First-principles data

| Crystal | Space group | Case | Functional | Calculated largest energy gap near the Fermi level [eV] | Calculated electronic gap between occupied and empty levels [eV] | observed |
|---|---|---|---|---|---|---|
| Sr₂SnO₄ | Pbam | V_{Sr}⁰ center, 28-atom cell | r2SCAN+rVV10 | 2.626 | 0.076 | undoped Sr2SnO4 (Cmce): optical gap = 4.6 eV (roughly, at an unstated temperature, by optical absorption) |